Simulation summary

Formula & Symmetry & Case & experimental value & Method & Remark & Result \\
\hline
NdH3O3 & P63/m & - & - & LDA+U+SOC & - & maximum spin magnetic moment on a single atom 2.773 Bohr magnetons; maximum absolute site-resolved orbital moment m_orb 4.178 Bohr magnetons \\
O4 Pu1 Sr1 & No. 166 & - & - & PBEsol+U & - & maximum spin magnetic moment on a single atom 2.534 Bohr magnetons \\
O7 P1 V3 & No. 160 & - & - & HISS & - & maximum spin magnetic moment on a single atom 1.642 Bohr magnetons \\
beta-BiFeO₃ & - & (100) facet, t_film = 5.5 Å & - & DFT-HSE06 & not the ground state; doubtful: the result may have an error that comes from the set-up or the analysis & maximum spin magnetic moment on a single atom 3.992 Bohr magnetons \\
tetragonal GdNbO₄ & - & (001) facet, t_film = 11.0 Å & - & HSEsol & - & maximum spin magnetic moment on a single atom 6.937 Bohr magnetons \\
Gd3 O7 Sb1 & No. 63 & - & - & DFT-r2SCAN & - & maximum spin magnetic moment on a single atom 6.931 Bohr magnetons \\
Cl3 Np1 & No. 176 & - & - & TM & - & maximum spin magnetic moment on a single atom 3.920 Bohr magnetons \\
Gd1 La2 O3 & No. 164 & (101̄0) facet, t_film = 6.1 Å & - & DFT-r2SCAN & doubtful: the result may have an error that comes from the set-up or the analysis & maximum spin magnetic moment on a single atom 6.934 Bohr magnetons \\
Gd1 S2 & No. 14 & (001) facet, t_film = 7.8 Å & - & DFT-HSE06 & - & maximum spin magnetic moment on a single atom 7.006 Bohr magnetons \\
FrCrSe2 & R3m & (11-20) surface, 3.9 Å film & - & DFT-PBEsol & - & maximum spin magnetic moment on a single atom 2.957 Bohr magnetons \\
Er1 K1 S2 & No. 166 & - & - & DFT-HSE06 & - & maximum spin magnetic moment on a single atom 2.995 Bohr magnetons \\
Cs1 F3 Ni1 & No. 160 & - & Cs1 F3 Ni1 (P63/mmc): ordered moment = 2.26 μB (for Ni, neutron diffraction) & LDA+U & - & maximum spin magnetic moment on a single atom 1.744 Bohr magnetons \\
Fe-langasite Sr₃Fe₃Si₂SbO₁₄ & - & - & ordered moment = 4.31 μB (for Fe, 1.8 K, neutron powder diffraction) & vdW-DF2 & not the ground state & maximum spin magnetic moment on a single atom 4.002 Bohr magnetons \\
F6 Mn1 Rb2 V1 & No. 225 & - & - & DFT-r2SCAN & - & maximum spin magnetic moment on a single atom 4.593 Bohr magnetons \\
CuNiO2 & C2/m & (100) surface, 12.1 Å film & - & r2SCAN+rVV10 & doubtful & maximum spin magnetic moment on a single atom 1.553 Bohr magnetons \\
Ba2 Mn1 O6 W1 & No. 139 & - & Ba2 Mn1 O6 W1 (cubic double perovskite, Fm-3m): ordered moment = 4.5 μB (for Mn, 2 K, neutron powder diffraction) & mBEEF & not the ground state & maximum spin magnetic moment on a single atom 4.505 Bohr magnetons \\
AgCoF4 & Cmmm & (010) surface, 14.5 Å film & - & DFT-PBEsol & not the ground state & maximum spin magnetic moment on a single atom 2.918 Bohr magnetons \\
Ni5Si & Cmmm & neutral N interstitial, 36-atom cell & - & HSEsol & - & maximum spin magnetic moment on a single atom 0.848 Bohr magnetons \\
ordered BaZr₀.₅Ti₀.₅N₂ & No. 99 & C atom occupying a N lattice site (next to 1 Zr), 1/16 substitution & - & DFT-r2SCAN & - & maximum spin magnetic moment on a single atom 0.337 Bohr magnetons \\
BaVS3 & C2221 & (110) surface, 11.4 Å film & - & DFT-r2SCAN & - & maximum spin magnetic moment on a single atom 1.014 Bohr magnetons \\
Fe1 Se27 Zn26 & No. 216 & - & - & DFT-r2SCAN & - & maximum spin magnetic moment on a single atom 3.438 Bohr magnetons \\
Cl6 Cs2 Cu1 Mn1 & No. 139 & (100) facet, t_film = 10.8 Å & - & DFT-r2SCAN & - & maximum spin magnetic moment on a single atom 4.272 Bohr magnetons \\
F4 Na1 V1 & No. 14 & - & - & DFT-PBEsol & - & maximum spin magnetic moment on a single atom 1.584 Bohr magnetons \\
Fe1 Hf2 Li1 O6 & No. 146 & - & - & PBEsol+SOC & - & maximum spin magnetic moment on a single atom 3.996 Bohr magnetons; maximum absolute site-resolved orbital moment m_orb 0.016 Bohr magnetons \\
UOS & P4/nmm & - & ordered moment = 2 μB (PbFCl type, for U) & PBEsol+U & - & maximum spin magnetic moment on a single atom 2.028 Bohr magnetons \\
Ba1 Mn1 P2 S8 & No. 147 & (112̄0) facet, t_film = 8.7 Å & - & DFT-HSE06 & - & maximum spin magnetic moment on a single atom 4.083 Bohr magnetons \\
Pt4 S3 Se7 V1 & No. 8 & two-dimensional structure, 1 layer thick & - & r2SCAN+D3(BJ) & - & maximum spin magnetic moment on a single atom 1.341 Bohr magnetons \\
As1 Ni1 O4 & No. 109 & - & - & DFT-r2SCAN & - & maximum spin magnetic moment on a single atom 0.999 Bohr magnetons \\
ScNiF5 & C2/c & - & - & DFT-r2SCAN & not the ground state & maximum spin magnetic moment on a single atom 1.764 Bohr magnetons \\
KMnVF6 & P312 & (11-20) surface, 10.9 Å film & - & HISS & - & maximum spin magnetic moment on a single atom 4.451 Bohr magnetons \\
In17BiAs18 & R3m & - & - & TM & doubtful & maximum spin magnetic moment on a single atom 0.025 Bohr magnetons \\
F6 Ga1 Nb1 & No. 149 & Mo atom occupying a Nb lattice site, 1/6 substitution & - & DFT-PBEsol & doubtful & maximum spin magnetic moment on a single atom 0.593 Bohr magnetons \\